Computed values

[r2SCAN] MoSn₂ in I4/mcm, Cd_Sn, 1 in 16: cell parameter a = 6.803 Å, c = 5.407 Å, average distance from the impurity site to the 15 nearest atoms = 3.295 Å, lattice volume change on a per-atom basis = 0.383 %
[r2SCAN] ordered ZrIn₀.₅Al₀.₅ in I4̄m2, Cd_In, 11.1% Cd: cell parameter a = 4.168 Å, c = 9.688 Å, average distance from the impurity site to the 12 nearest atoms = 3.107 Å, lattice volume change on a per-atom basis = -0.286 %
[r2SCAN] atokite (Pd₃Sn), Rh_Pd, 1 in 24: cell parameter a = 4.005 Å, average distance from the impurity site to the 12 nearest atoms = 2.822 Å, lattice volume change on a per-atom basis = -0.264 %
[r2SCAN] wakefieldite (YVO₄), Sn_V, 1 in 6: cell parameter a = 7.156 Å, c = 6.406 Å, average distance from the impurity site to the 4 nearest atoms = 1.929 Å, lattice volume change on a per-atom basis = 2.464 %
[r2SCAN] Cs₂CdAsH in P2₁/m: cell parameter a = 7.808 Å, unit cell dimension b = 4.521 Å, c = 10.49 Å, density ρ = 4.322 g/cc, average nearest-neighbor distance ⟨dNN⟩ = 2.568 Å, conventional unit cell angle β = 109.6 °
[r2SCAN] LaCoGe₃ in I4mm: cell parameter a = 4.341 Å, c = 9.853 Å [expt.: a = 4.351, c = 9.872 Å (tetragonal BaNiSn3 type, 300 K, powder X-ray diffraction)]
[PBEsol] Sc₂CuS, (110) slab, about 10 Å thick (on the ordered crystal's own axes): cell parameter a = 3.716 Å, unit cell dimension b = 10.51 Å, average nearest-neighbor distance ⟨dNN⟩ = 2.490 Å, vertical distance between the top and bottom atoms = 9.578 Å
[r2SCAN] Ag2Ga2S3Te in C2, As substituting for S (site 1 of 2), 1 in 12: cell parameter a = 12.35 Å, unit cell dimension b = 5.738 Å, c = 6.021 Å, average distance from the impurity site to the 4 nearest atoms = 2.475 Å, lattice volume change on a per-atom basis = 0.655 %
[r2SCAN] Si in Ia3̄, Zn_Si, 1 in 64: cell parameter a = 6.642 Å, average distance from the impurity site to the 4 nearest atoms = 2.476 Å, lattice volume change on a per-atom basis = -0.215 %
[r2SCAN] stannite Cu₂CdSiTe₄, Ga_Cu, 1 in 8: cell parameter a = 6.193 Å, c = 12.05 Å, average distance from the impurity site to the 4 nearest atoms = 2.856 Å, lattice volume change on a per-atom basis = 3.120 %
[r2SCAN] HfWTi₂C₄ in R3̄m: cell parameter a = 3.120 Å, c = 30.58 Å
[r2SCAN] KCu3Se2 in C2/m, Zn substituting for Cu (9-fold site), 1 in 18: cell parameter a = 15.19 Å, unit cell dimension b = 3.960 Å, c = 8.549 Å, average distance from the impurity site to the 9 nearest atoms = 2.712 Å, lattice volume change on a per-atom basis = 1.007 %